Simulation summary

1. Li2AgPb (space group F-43m): PET-MAD-S 1.6 (machine-learned potential) formation enthalpy -0.31 eV atom⁻¹
2. Ca2FeO3Cl (space group P4/nmm): optB88-vdW (remark: doubtful) electronic density of states near the Fermi level (within about 0.4 eV) 0.310 states/eV per atom, spin polarization around the Fermi energy -57.90 %
3. monoclinic SrMn$_{2}$O$_{4}$ (space group #15), Ni incorporated on the Mn sublattice (site 1 of 2), 1-in-8 replacement: DFT-PBE net spin magnetization integrated over the cell 3 μ_B, max. atomic spin moment m$_{s}$ 2.969 μ_B
4. 3R-WS$_{2}$ (space group #160), sheet, 3 layers thick: r²SCAN+rVV10 (remark: doubtful) IP 5.19 eV [expt.: WS2 (R3m): ionisation energy 5.74 eV (film, 1 layer)]
5. rhombohedral CdInAlO$_{4}$ (space group #160): DFT-PBE calculated electronic band gap 0.97 eV
6. monoclinic Sc$_{2}$AlIn$_{3}$N$_{6}$(010) surface (space group #12), 14.3 Å thick film: DFT (LDA) specific surface energy 2.12 J/m²
7. cubic Ta(110) surface (space group #229), 11.6 Å thick film: DFT-PBE electronic density of states near the Fermi level (within about 0.2 eV) 1.348 states/eV per atom
8. tetragonal LiErO$_{2}$ (space group #141): DFT-PBE V/N 12.8 Å^3/atom [expt.: volume 12.53 Å³/atom (diffraction)]
9. trigonal ordered Cd$_{0.5}$Hg$_{0.5}$Se$_{0.5}$Te$_{0.5}$ (space group #156): PBE0+D4 calculated lowest direct bandgap 0.713 eV
10. CuGaSe2 (space group P3m1), Zn substituting for Ga, 1 in 9: PW91 (remark: doubtful: it includes the strain energy of another functional's geometry) substitution energy E$_{sub}$ -0.43 eV
11. B1 PbS(001) surface, 15.0 Å thick film: DFT-PBEsol specific surface energy 0.28 J/m²
12. monoclinic ordered SnS$_{1.75}$Se$_{0.25}$ (space group #8), sheet, 2 layers thick: PBE+D3(BJ) (remark: doubtful) E$_{vac}$ − E$_{CBM}$ 5.32 eV
13. B1 BaO: r²SCAN+D3(BJ) calculated electronic band gap 2.23 eV [expt.: band gap 4.2 eV (single crystal)]
14. Al3As2Sb (space group P3m1), Ge substituting for Sb, 1 in 4: RPBE calculated E$_{gap}$ (HOMO-LUMO) 0.000 eV
15. trigonal ScAl$_{2}$N$_{3}$ (space group #164), O incorporated on the N sublattice (next to 1 Al and 4 Sc), 1-in-18 replacement: HSE03 calculated widest gap in the density of states around E$_{F}$ 2.552 eV, calculated E$_{gap}$ (HOMO-LUMO) 0.000 eV
16. rhombohedral CdGeN$_{2}$ (space group #160): SevenNet-l3i5 (machine-learned potential) C$_{44}$ 43.82 GPa, Poisson's ratio (Voigt–Reuss–Hill average) 0.340, polycrystalline longitudinal sound velocity 5.445 km s⁻¹, polycrystalline shear wave velocity 2.684 km s⁻¹, Debye temperature Θ$_{D}$ from the average sound velocity 372.5 K
17. TaNbC (space group P2/m), neutral Ta vacancy, 24-atom cell, from the pure elements: SevenNet-0 (machine-learned potential) defect formation enthalpy ΔH$_{f}$ 3.94 eV
18. MoTe$_{2}$, Bi incorporated on the Mo sublattice in a sheet, with 25% bismuth: DFT-r2SCAN (remark: doubtful) work function φ 4.67 eV
19. orthorhombic ordered ScTa$_{0.5}$Nb$_{0.5}$O$_{4}$(001) surface (space group #71), 10.3 Å thick film: RPBE IP 6.87 eV
20. InSb, neutral Sb self-interstitial, 32 atoms per supercell: DFT (LDA) largest host-atom relaxation distance 2.233 Å
21. rhombohedral AuAgAl (space group #160): DFT-PBE electronic density of states near the Fermi level (within about 0.2 eV) 0.253 states/eV per atom, mean Fermi velocity ⟨v$_{F}$⟩ 10.54 10⁵ m/s
22. monoclinic Bi$_{3}$SbSe$_{2}$Te$_{4}$ (space group #8), sheet, 1 monolayer: PBE+D3(BJ) (remark: doubtful) IP 5.65 eV
23. trigonal ScSn$_{2}$SbTe$_{5}$ (space group #156): rVV10 calculated electronic band gap 0.27 eV
24. alpha-quartz SiO$_{2}$(10$\bar{1}$0) surface (space group #152), 11.6 Å thick film: MACE-MPA-0 (machine-learned potential) specific surface energy 2.24 J/m² [expt.: surface energy 1 J/m² (quartz, single crystal, (10-10) face)]
25. ZrGeTe4 (space group Cmc21), neutral Ge-on-Zr antisite, 36-atom cell: DFT-HSE06 (remark: doubtful) calculated widest gap in the density of states around E$_{F}$ 0.381 eV [expt.: undoped ZrGeTe4 (Cmc21): band gap 0.5 eV (photoresponse onset)]
26. trigonal ordered W$_{0.5}$Mo$_{0.5}$STe (space group #156), Bi incorporated on the W sublattice, 1-in-4 replacement: rev-vdW-DF2 a-axis length 3.414 Å, average bond length at the dopant site (6 nearest neighbors) 2.881 Å, volume change per atom 4.175 %
27. cubic TiSiO$_{4}$ (space group #216): DFT-PBEsol V/N 20.6 Å^3/atom
28. trigonal HfZrTiN$_{3}$ (space group #156), vanadium incorporated on the Hf sublattice, 1-in-4 replacement: DFT-PBEsol a-axis length 3.115 Å, c 7.606 Å, average bond length at the dopant site (6 nearest neighbors) 2.180 Å, volume change per atom -1.902 %
29. zinc blende AlP (space group #216): optB88-vdW calculated electronic band gap 1.83 eV [expt.: band gap 2.45 eV (300 K, indirect)]
30. orthorhombic PtGeSe(100) surface (space group #29), 6.0 Å thick film: PET-MAD-S 1.6 (machine-learned potential) specific surface energy 0.65 J/m²
31. tetragonal Si$_{2}$GeC (space group #115): DFT-r2SCAN electronic density of states near the Fermi level (within about 0.4 eV) 0.120 states/eV per atom
32. WMo5 (space group P2/m): PET-OMat-S (machine-learned potential) V/N 15.9 Å^3/atom